First-principles data

According to GGA-PBEsol, S on the Br site (S$_\text{Br}$) in Ti$_2$PBr (space group P$\bar{6}$m2) (25% S substitution) (remark: doubtful: the average over energy may be far from the value at the Fermi level itself, and can even change the other way) has a density of states N(E) averaged over approximately E$_F$ ± 0.4 eV of 0.421 states/eV per atom.

According to r²SCAN, Tl$_3$AsSeS$_2$ (space group Cm) has a mass density of 6.904 g/cm³, an avg. NN distance r$_{NN}$ of 2.609 angstrom, a lattice constant a of 7.209 angstrom, a unit-cell parameter b of 10.28 angstrom, a unit-cell parameter c of 6.085 angstrom and a lattice parameter β (conventional cell) of 117.5 °.

At the GGA-PBEsol level, Hg3ZnS4 (space group Amm2) shows a highest phonon frequency at q = 0 for the cell used in the calculation of 301.3 cm^-1.

According to LAK, a substitutional Mn impurity (Mn$_\text{Mo}$) in bcc molybdenum (sublattice concentration 1/32) (remark: doubtful: it includes the strain energy of another functional's geometry) has an energy of substitution of 0.2 eV.

At the GGA-PBE level, neutral antisite Li on the Pb sublattice (Li$_\text{Pb}$) in Li$_3$Pb (space group Fm$\bar{3}$m) (Pb-rich limit, 32-atom supercell) shows an E$_{form}$ of 1.5 eV.

At the WC level, alpha-Sr2CrO4 (space group I4/mmm) shows a calculated VBM–CBM gap of 0.0 eV. Experimentally, Sr2CrO4 (I4/mmm) has a band gap of 0.3 eV (film, in-plane optical conductivity).

According to GGA-PBE, Cu on the Zn site (Cu$_\text{Zn}$) (site 3 of 4) in MgZn$_2$O$_3$ (space group P3m1) (25% Cu substitution) has a lattice constant a of 3.281 angstrom, a mean distance between the dopant and its 4 nearest neighbours of 1.992 angstrom and a volume change per atom of -0.712 %.

At the DFT-LDA level, a slab model of the (110) surface of copper (Cu) (thickness of about 9 Å, with substitution of the outermost Cu by Au) (remark: doubtful) shows a density of states N(E) averaged over approximately E$_F$ ± 0.2 eV of 0.281 states/eV per atom.

According to revPBE, the InAlSb$_2$ (11$\bar{2}$0) surface (space group P3m1) (film 4.5 angstroms in thickness) has an ionization potential (IP) of 4.9 eV.

At the PBE+D3(BJ) level, MgZn3O4 (space group Pm) shows a calculated largest gap near E$_F$ of 1.334 eV and a calculated ε(lowest unoccupied) − ε(highest occupied) of 1.334 eV. In the lab, Mg0.25Zn0.75O (alloy, wurtzite, P63mc) shows a band gap of 3.8 eV (film, 300 K, optical absorption).

At the MACE-MPA-0+D3(BJ) (machine-learned potential) level, a neutral O interstitial in CdCl2-type CdBr2 (space group R-3m) (36-atom cell, Br-rich) shows an E$_{form}$ of 0.4 eV.

At the PBE+D3(BJ) level, Sn substituting for Sb (site 2 of 3) in InSb3Se3Te3 (space group R3m) (16.7% Sn) shows a lattice constant a of 4.158 angstrom, a unit-cell parameter c of 56.51 angstrom, a mean distance between the dopant and its 6 nearest neighbours of 2.933 angstrom and a volume change per atom of -0.730 %.